A phosphorus substitutional on oxygen in Ir1 O6 Sr4 (space group R-3c, no. 167) (1 out of 24) was studied in PBEsol, where its total spin magnetic moment of the cell equals 1 Bohr magnetons and its largest on-site spin moment equals 0.342 Bohr magnetons. Hg1 Mg1 Te2 (space group R3m, no. 160) was studied in HSE06@PBE, where its calculated band-gap energy equals 0.9 eV. Within PBEsol, Co6 Pd1 Pt5 (space group Immm, no. 71) is found to have a total magnetic moment per atom of 1.1 μ_B/atom. Within PBEsol, Bi1 S5 Sb3 Te1 (space group Pm, no. 6) is found to have an average S nearest-neighbor distance of 2.602 angstrom and an average Te nearest-neighbor distance of 2.873 angstrom. rhombohedral LN (space group R3c, no. 161) was studied in r2SCAN, where its a-axis length equals 5.132 angstrom and its unit-cell parameter c equals 13.88 angstrom. Measurements on LiNbO3 (R3c) find a = 5.148, c = 13.863 Å (trigonal, 298 K). Within r2SCAN, a (010)-oriented surface of Mg1 Te4 Y2 (space group C2/m, no. 12) (8.5 Å thick layer) is found to have an electron affinity (EA) of 3.7 eV. ZrTiSi2O8 (space group I-4) was studied in r2SCAN, where its mass per unit volume equals 4.770 g/cm³, its average nearest-neighbor distance ⟨d_NN⟩ equals 1.722 angstrom, its mean nearest-neighbour (NN) distance of zirconium for a coordination number of 8 equals 2.191 angstrom and its mean nearest-neighbour (NN) distance of titanium for a coordination number of 8 equals 2.124 angstrom. Within rev-vdW-DF2, Ag3 Au4 In2 (space group C2/m, no. 12) is found to have an electronic DOS in a window of about ±0.2 eV centered on the Fermi energy of 0.303 states/eV per atom. Within HSE06, As4 Hf2 Ni2 Pd2 Zr1 (space group Fmm2, no. 42) is found to have a mean nearest-neighbour (NN) distance of palladium for a coordination number of 7 of 2.607 angstrom. A neutral tellurium self-interstitial in Ba1 Sn2 Te3 (space group Pmc2_1, no. 26) (cell size N_atoms = 24) was studied in HSE06, where its calculated maximum bandgap in the neighbourhood of the Fermi energy equals 0.842 eV and its calculated E_LUMO − E_HOMO equals 0.842 eV. A (110)-oriented surface of Ni2 V3 (space group I4/mmm, no. 139) (7.0 Å thick layer) was studied in rMS-RPBEl, where its workfunction equals 4.1 eV. A sulfur substitutional on iodine in copper mercury iodide (space group P-42m, no. 111) (1 out of 16) was studied in PBEsol, where its substitution energy equals 0.7 eV. Within PET-OMat-S (machine-learned potential), the neutral indium vacancy in a sheet of indium monotelluride (36-site supercell, μ_In at the In-rich limit) is found to have an E_form of 1.3 eV. Neutral interstitial hydrogen in Al4 Au3 Sb1 Sr2 (space group P-4m2, no. 115) (vs. pure elements, 30 atoms/cell) was studied in PET-OMAD-S (machine-learned potential), where its E_form equals 0.0 eV. Within PET-OMat-S (machine-learned potential), Ga1 Sb2 Ti5 (space group I4/mcm, no. 140) is found to have a c44 of 45.70 GPa, a Poisson's ratio (Voigt–Reuss–Hill average) of 0.280, a longitudinal wave velocity of the polycrystalline aggregate of 5.498 km s⁻¹, a polycrystalline transverse sound velocity of 3.040 km s⁻¹ and a θ_D from the mean sound velocity of 386.1 K. Within PBEsol, the neutral titanium vacancy in a sheet of Se8 Ti3 Zr1 (vs. pure elements, 36 atoms/cell) (remark: doubtful) is found to have an E_form of 6.1 eV. Au2Ag8In (space group C2/m) was studied in AM05, where its electronic DOS in a window of about ±0.4 eV centered on the Fermi energy equals 0.267 states/eV per atom. Within HSE06, a neutral In-on-Rh antisite in IrRhIn2 (space group P4/mmm) (32-atom cell, from the pure elements) (remark: doubtful: it includes the strain energy of another functional's geometry) is found to have an E_form of 3.0 eV. Within PBEsol, a gadolinium substitutional on yttrium (14-fold site) in C1 Te1 Y3 (space group Cmcm, no. 63) (1 out of 18) is found to have a spin polarisation of the electronic states near the Fermi level of -5.47 % and a largest on-site spin moment of 7.001 Bohr magnetons. Within LDA, As2 Ga3 In1 N2 (space group Cm, no. 8) is found to have an electronic DOS in a window of about ±0.2 eV centered on the Fermi energy of 0.188 states/eV per atom. molybdenum(VI) oxide-II was studied in HSE06, where its calculated maximum bandgap in the neighbourhood of the Fermi energy equals 3.284 eV and its calculated E_LUMO − E_HOMO equals 3.284 eV. Experimentally, MoO3 (orthorhombic alpha-MoO3, Pnma) has a band gap of 3.2 eV. Within PET-OMAD-S (machine-learned potential), Al1 Ga4 N2 P3 (space group R3m, no. 160) is found to have a θ_D from the mean sound velocity of 449.3 K. The neutral oxygen vacancy (site 4 of 4) in Ba3 Fe2 O9 Sn1 (space group P4/mmm, no. 123) (cell size N_atoms = 30) was studied in r2SCAN, where its total spin magnetic moment of the cell equals 17.98 Bohr magnetons and its largest on-site spin moment equals 3.856 Bohr magnetons. Within r2SCAN, neutral interstitial carbon in Cu6 Pt1 (space group I4/mmm, no. 139) (cell size N_atoms = 35) is found to have an electronic DOS in a window of about ±0.4 eV centered on the Fermi energy of 0.288 states/eV per atom. A two-dimensional crystal of Cl2 Lu2 Pb1 (space group R-3m, no. 166) (thickness of 2 layers) was studied in HSE06+D3(BJ), where its calculated band-gap energy equals 0.2 eV. Within LDA, a neutral B interstitial in PdAuIn4 (space group P4/mmm) (24-atom cell, from the pure elements) (remark: doubtful: it includes the strain energy of another functional's geometry) is found to have an E_form of 2.4 eV. A (11-20)-oriented surface of Hf1 N2 Sc1 (space group R-3m, no. 166) (4.8 Å thick layer) was studied in PBEsol, where its workfunction equals 2.9 eV. Within r2SCAN, a (110)-oriented surface of Ge1 Pd2 Si1 (space group P4mm, no. 99) (14.5 Å thick layer) is found to have a calculated band-gap energy of 0.0 eV. A (110)-oriented surface of Au1 Hf2 Ta1 (space group P4/mmm, no. 123) (9.5 Å thick layer) was studied in r2SCAN, where its surface energy per unit area equals 1.9 J/m2. Neutral antisite molybdenum on the tungsten sublattice (next to 4 Mo and 4 W) in Mo1 Ta1 W2 (space group F-43m, no. 216) (cell size N_atoms = 32) was studied in PBEsol, where its electronic DOS in a window of about ±0.4 eV centered on the Fermi energy equals 0.461 states/eV per atom. Within r2SCAN, a (100) film of MgRuGa (about 10 Å thick (on the ordered crystal's own axes), with Al for the outermost Ga) is found to have a workfunction of 4.3 eV. Within LDA, a (001)-oriented surface of cadmium metagermanate perovskite (space group Pnma, no. 62) (10.5 Å thick layer) is found to have an ionisation energy of 6.8 eV.